First-principles data

According to LDA, fcc titanium (+1.5% isotropic strain within the (110) plane) has a D(E) averaged from about 0.2 eV below to about 0.2 eV above E_F of 1.787 states/eV per atom and a mean Fermi velocity ⟨v_F⟩ of 3.336 10⁵ m/s.
According to LDA, a sheet of In3GaTe2Se2 (-1% uniaxial strain in its plane, at right angles to a shortest lattice vector) has a theoretical band gap of 1.2 eV.
According to PBE, full-Heusler Fe2CoGa (space group Fm-3m) has a mean atomic volume of 12 Å^3/atom. Experiment gives Fe2CoGa (Fm-3m) a volume of 11.99 Å³/atom (diffraction).
At the TPSS level, Ag2TaNbO6 (space group R3) (+3.6% biaxial strain in the (0001) plane, other dimensions held) shows a hole conductivity effective mass (directional harmonic mean) of 2.189 mₑ.
According to PBEsol, trigonal SrNbSbS6 (space group P312) (+3% strain applied along the [0001] axis) has an E_strain of 1.742 meV atom⁻¹ and a uniaxial stress σ (positive in tension) of 0.797 GPa.
According to PBEsol, a sheet of molybdenum(IV) telluride (in-plane strain: +4%, biaxial) has a lowest zone-center optical phonon frequency (negative if imaginary) of 115.5 cm⁻¹.
According to rev-vdW-DF2, cubic Sc4Co7Ge6 (space group Im-3m) (+1.6% strain applied along the [111] axis) has a theoretical band gap of 0.0 eV.
At the PBE level, monoclinic Zr2FeSe2S2 (space group Cm) shows a maximum site-projected spin moment of 2.233 μB.